First-principles data

Formula; Space group; Theory; Result; experiment
Tl2CdP2O7; C2/c, no. 15; r2SCAN; "computed minimum direct energy gap 4.54 eV; bandgap calculated with spin–orbit coupling (SOC) 4.30 eV"; -
C8H9BrN2O; P21, no. 4; HSE06; "computed minimum direct energy gap 4.99 eV; bandgap calculated with spin–orbit coupling (SOC) 4.66 eV"; -
C18H6Mn3O12; P21/c, no. 14; HSE06; computed minimum direct energy gap 3.11 eV; -
SrPa2S6; P-31m, no. 162; HSE06; "computed minimum direct energy gap 2.96 eV; bandgap calculated with spin–orbit coupling (SOC) 2.78 eV; computed direct band gap with SOC 2.78 eV"; -
YCuTe2; P3m1, no. 156; HSE06; "computed minimum direct energy gap 2.10 eV; bandgap calculated with spin–orbit coupling (SOC) 0.87 eV; computed direct band gap with SOC 1.84 eV"; YCuTe2 (low-temperature trigonal, P-3m1): band gap 0.6 eV (ceramic)
Sr2Ca3Sb4; P21/c, no. 14; r2SCAN+rVV10; "computed minimum direct energy gap 0.39 eV; bandgap calculated with spin–orbit coupling (SOC) 0.28 eV"; -
Ag3Bi3ZrSe8; R-3m, no. 166; r2SCAN+rVV10; "computed minimum direct energy gap 1.16 eV; bandgap calculated with spin–orbit coupling (SOC) 0.37 eV"; -
MnAu2F8; P-1, no. 2; HSE06; "computed minimum direct energy gap 1.30 eV; bandgap calculated with spin–orbit coupling (SOC) 1.25 eV"; -
K2CeI6; R-3, no. 148; HSE06; "computed minimum direct energy gap 2.06 eV; bandgap calculated with spin–orbit coupling (SOC) 1.73 eV; computed direct band gap with SOC 1.88 eV"; -
BiSbSeBr; R-3m, no. 166; HSE06; "computed minimum direct energy gap 0.53 eV; bandgap calculated with spin–orbit coupling (SOC) 0.00 eV"; -
C28H20Fe2N4O20Sr; P-1, no. 2; r2SCAN+rVV10; computed minimum direct energy gap 1.77 eV; -
Sr3NiAs2; Pnma, no. 62; HSE06; "computed minimum direct energy gap 0.48 eV; bandgap calculated with spin–orbit coupling (SOC) 0.48 eV; computed direct band gap with SOC 0.48 eV"; -
orthorhombic perovskite SrUO3; -; r2SCAN+U; "computed minimum direct energy gap 1.10 eV; bandgap calculated with spin–orbit coupling (SOC) 1.02 eV"; -
C17H15BrN2O3; P-1; HSE06; "computed minimum direct energy gap 4.60 eV; bandgap calculated with spin–orbit coupling (SOC) 4.57 eV"; -
LiGaSiF6; P312, no. 149; HSE06; "computed minimum direct energy gap 6.08 eV; bandgap calculated with spin–orbit coupling (SOC) 5.86 eV"; -
BiSc2RuO8; Cmmm, no. 65; HSE06; computed minimum direct energy gap 1.56 eV; -
FrHgPo; Immm, no. 71; HSE06; "computed minimum direct energy gap 0.37 eV; bandgap calculated with spin–orbit coupling (SOC) 0.00 eV"; -
Li2Tl2PaSe4; C2/m, no. 12; HSE06; computed minimum direct energy gap 2.07 eV; -
K2MgSnSe4; I-42m, no. 121; HSE06; "computed minimum direct energy gap 2.99 eV; bandgap calculated with spin–orbit coupling (SOC) 2.85 eV; computed direct band gap with SOC 2.85 eV"; -
Cs3Na(O2)4; I-42m, no. 121; r2SCAN; computed minimum direct energy gap 0.81 eV; -
CsLiWO4; Cc, no. 9; HSE06; "computed minimum direct energy gap 6.27 eV; bandgap calculated with spin–orbit coupling (SOC) 6.27 eV; computed direct band gap with SOC 6.27 eV"; -
K2TlBO3; Pmmn, no. 59; HSE06; "computed minimum direct energy gap 3.49 eV; bandgap calculated with spin–orbit coupling (SOC) 3.34 eV; computed direct band gap with SOC 3.34 eV"; -
Li2BaBe4O6; P4/ncc, no. 130; r2SCAN; computed minimum direct energy gap 5.95 eV; band gap 3.8 eV (undoped)
C8H8Cl2CuNO2; P-1, no. 2; HSE06; "computed minimum direct energy gap 2.76 eV; bandgap calculated with spin–orbit coupling (SOC) 2.73 eV"; -